DFT results

1. Th-Fe compound ThFe$_2$ (space group No. 227): DFT (r2SCAN) V/N 17.4 Å3/atom; vs observed: ThFe2 (I4/mmm): volume 26.69 Å³/atom (diffraction)
2. rutile TiO$_2$ (space group No. 136), uniaxially strained by +2.4% along [001]: GFN1-xTB (tight binding) V/N 9.3 Å3/atom; vs observed: unstrained TiO2 (P42/mnm): volume 10.41 Å³/atom (diffraction)
3. Ir-Al-Cu compound IrAl$_5$Cu (space group No. 187), (0001) plane strained biaxially by +1.5%: PET-OMAD-S (machine-learned potential) V/N 15.1 Å3/atom
4. Ti-Ta-Ru-Cu compound Ti$_3$Ta$_2$Ru$_4$Cu (space group No. 99): MACE-MPA-0 (machine-learned potential) V/N 15.0 Å3/atom